First-principles data

Calculations on a neutral Cd monovacancy (site 1 of 2) in trigonal CdZn2Se3 (P3m1) (supercell size: 48 atoms) with DFT (PBE) yield a calculated largest spacing between adjacent energy levels near the Fermi level of 0.806 eV and a calculated occupied-unoccupied gap of 0.000 eV. Calculations on a neutral I vacancy in LiIO3 (P3) (30-atom cell) with DFT-LDA yield a calculated largest spacing between adjacent energy levels near the Fermi level of 1.997 eV and a calculated occupied-unoccupied gap of 0.000 eV. Measurements on undoped LiIO3 (P63) find a band gap of 4.37 eV (298 K). Calculations on a neutral N monovacancy in cubic Y3AlN4 (P-43m) (supercell size: 32 atoms) with DFT (r2SCAN) yield a calculated largest spacing between adjacent energy levels near the Fermi level of 0.403 eV and a calculated occupied-unoccupied gap of 0.000 eV. With HSE03, we obtain for Pb2ZrTiO6 (P4mm) a calculated largest spacing between adjacent energy levels near the Fermi level of 2.668 eV and a calculated occupied-unoccupied gap of 2.668 eV. Calculations on a neutral interstitial Cu atom in rhombohedral KBiS2 (R-3m) (supercell size: 28 atoms) with r2SCAN+D4 yield a calculated largest spacing between adjacent energy levels near the Fermi level of 1.611 eV and a calculated occupied-unoccupied gap of 0.000 eV. Measurements on undoped KBiS2 (R-3m) find a band gap of 1.55 eV (powder, diffuse reflectance). With r2SCAN+D3(BJ), we obtain for a neutral F interstitial in Cu2O (Pn-3m) (24-atom cell) a calculated largest spacing between adjacent energy levels near the Fermi level of 0.513 eV and a calculated occupied-unoccupied gap of 0.000 eV. When undoped Cu2O (Pn-3m) is measured, the band gap is 2.1 eV (298 K). With revTPSS, we obtain for Pb3S2Se (P-3m1) a calculated largest spacing between adjacent energy levels near the Fermi level of 0.358 eV and a calculated occupied-unoccupied gap of 0.358 eV. Calculations on an In-for-Zn substitution (site 1 of 2) in rhombohedral MgCdZn2S4 (R3m) (1 in every 8 substituted) with PBE+D3(BJ) yield a calculated largest spacing between adjacent energy levels near the Fermi level of 1.421 eV and a calculated occupied-unoccupied gap of 0.000 eV. With r2SCAN+rVV10, we obtain for trigonal MgCdSSe (P3m1) a calculated largest spacing between adjacent energy levels near the Fermi level of 1.917 eV and a calculated occupied-unoccupied gap of 1.917 eV. Calculations on a neutral interstitial H atom in cubic AlN (F-43m) (supercell size: 32 atoms) with hybrid DFT (HSE06) yield a calculated largest spacing between adjacent energy levels near the Fermi level of 4.291 eV and a calculated occupied-unoccupied gap of 0.000 eV. In experiments on undoped AlN (zinc blende, F-43m), the band gap is 5.34 eV (indirect). With rVV10, we obtain for a neutral O vacancy in alpha-cristobalite SiO2 (P41212) (24-atom cell) a calculated largest spacing between adjacent energy levels near the Fermi level of 5.146 eV and a calculated occupied-unoccupied gap of 5.146 eV. Experimentally, undoped SiO2 (phase not stated) has a band gap of 8.95 eV. Calculations on a Se-for-I substitution in tetragonal AgI (I-4m2) (+3% biaxial strain in the (001) plane, 1/16 doping) with revPBE yield a calculated largest spacing between adjacent energy levels near the Fermi level of 1.526 eV and a calculated occupied-unoccupied gap of 0.000 eV. In experiments on undoped AgI (phase not stated), the band gap is 2.8 eV (direct). With DFT (r2SCAN), we obtain for a neutral Y monovacancy in hexagonal YN (P63/mmc) (supercell size: 48 atoms) (remark: doubtful: the moment doesn't fit the electron count, so bands are partly filled on this k-mesh) a calculated largest spacing between adjacent energy levels near the Fermi level of 1.481 eV and a calculated occupied-unoccupied gap of 0.000 eV. Experimentally, undoped YN (Fm-3m) has a band gap of 1.5 eV. Calculations on a neutral Zn monovacancy (site 2 of 3) in monoclinic MgZnO2 (Pm) (supercell size: 24 atoms) with DFT (PBEsol) yield a calculated largest spacing between adjacent energy levels near the Fermi level of 1.787 eV and a calculated occupied-unoccupied gap of 0.000 eV. In experiments on Mg0.5Zn0.5O (alloy), the band gap is 4.5 eV (film, metastable solid solution). Calculations on an As-for-P substitution (site 2 of 6) in monoclinic InGaP2 (Cm) (1 in every 18 substituted) with PBE0@PBE yield a calculated largest spacing between adjacent energy levels near the Fermi level of 1.775 eV and a calculated occupied-unoccupied gap of 1.775 eV. Experimentally, undoped InGaP2 (phase not stated) has a band gap of 1.8 eV. Calculations on neutral antisite Al on the B sublattice in tetragonal Al3BN4 (P-42m) (+2.4% biaxial strain in the (001) plane, 32-atom supercell) with HSE06@PBE yield a calculated largest spacing between adjacent energy levels near the Fermi level of 4.245 eV and a calculated occupied-unoccupied gap of 4.245 eV. With r2SCAN+D3(BJ)-ATM, we obtain for Ga substituting for Ge in Mg2Zn2SiGeS8 (C2/m) (1 in 4) a calculated largest spacing between adjacent energy levels near the Fermi level of 0.437 eV and a calculated occupied-unoccupied gap of 0.000 eV. Calculations on hexagonal diamond Si (P63/mmc) with HSE06@PBE yield a calculated largest spacing between adjacent energy levels near the Fermi level of 0.993 eV and a calculated occupied-unoccupied gap of 0.993 eV. When Si (P63/mmc) is measured, the band gap is 1.2 eV (4-layer polytype, optical transmission). Calculations on hexagonal K3P (P63/mmc) with SCAN yield a calculated largest spacing between adjacent energy levels near the Fermi level of 0.717 eV and a calculated occupied-unoccupied gap of 0.717 eV. Calculations on a Hg-for-Ga substitution (site 1 of 3) in orthorhombic In2Ga5P7 (Imm2) (20% Hg doping) with DFT (PBEsol) yield a calculated largest spacing between adjacent energy levels near the Fermi level of 0.411 eV and a calculated occupied-unoccupied gap of 0.000 eV. Calculations on a neutral O monovacancy (site 2 of 6) in orthorhombic Hf2ZrMoO8 (Amm2) (supercell size: 24 atoms) with DFT (PBE) yield a calculated largest spacing between adjacent energy levels near the Fermi level of 1.305 eV and a calculated occupied-unoccupied gap of 0.950 eV. With rev-vdW-DF2, we obtain for a neutral O monovacancy in litharge (PbO) (supercell size: 32 atoms) a calculated largest spacing between adjacent energy levels near the Fermi level of 0.397 eV and a calculated occupied-unoccupied gap of 0.080 eV. Experiment gives undoped PbO (tetragonal, P4/nmm) a band gap of 1.9 eV (indirect). Calculations on a Sb-for-Ca substitution in orthorhombic CaCl2 (Pnnm) (12.5% Sb doping) with DFT (r2SCAN) yield a calculated largest spacing between adjacent energy levels near the Fermi level of 2.076 eV and a calculated occupied-unoccupied gap of 1.483 eV. When undoped CaCl2 (Pnnm) is measured, the band gap is 10.5 eV (single crystal, XPS and quantum yield). With PBE0@PBE, we obtain for monoclinic GeSiO4 (P21/c) a calculated largest spacing between adjacent energy levels near the Fermi level of 5.733 eV and a calculated occupied-unoccupied gap of 5.733 eV. With DFT (PBEsol), we obtain for a Si-for-Ga substitution (site 2 of 2) in tetragonal LiCuGa2Se4 (I-4) (1 in every 8 substituted) a calculated largest spacing between adjacent energy levels near the Fermi level of 0.715 eV and a calculated occupied-unoccupied gap of 0.000 eV. Calculations on rhombohedral ScInGaAlO6 (R3) with DFT (PBEsol) yield a calculated largest spacing between adjacent energy levels near the Fermi level of 3.075 eV and a calculated occupied-unoccupied gap of 3.075 eV. Calculations on orthorhombic KCoO2 (Cmme) with DFT-LDA yield a calculated largest spacing between adjacent energy levels near the Fermi level of 0.265 eV and a calculated occupied-unoccupied gap of 0.265 eV. With HSE06@PBE, we obtain for trigonal GaAl5N6 (P31m) a calculated largest spacing between adjacent energy levels near the Fermi level of 4.948 eV and a calculated occupied-unoccupied gap of 4.948 eV. Calculations on a neutral O monovacancy (site 2 of 8) in triclinic Ge2SnSiO8 (P1) (supercell size: 36 atoms) with HSE06@PBE yield a calculated largest spacing between adjacent energy levels near the Fermi level of 4.741 eV and a calculated occupied-unoccupied gap of 4.741 eV. With B3LYP, we obtain for a neutral As monovacancy (next to 1 As, 2 Os and 1 Ru) in monoclinic OsRuAs4 (P2/m) (supercell size: 24 atoms) a calculated largest spacing between adjacent energy levels near the Fermi level of 0.566 eV and a calculated occupied-unoccupied gap of 0.000 eV. With r2SCAN+rVV10, we obtain for monoclinic Ga2Al4As2PSb3 (Pm) a calculated largest spacing between adjacent energy levels near the Fermi level of 0.640 eV and a calculated occupied-unoccupied gap of 0.640 eV. Calculations on GeSi5N8 (Pm) with r2SCAN+rVV10 yield a calculated largest spacing between adjacent energy levels near the Fermi level of 4.397 eV and a calculated occupied-unoccupied gap of 4.397 eV.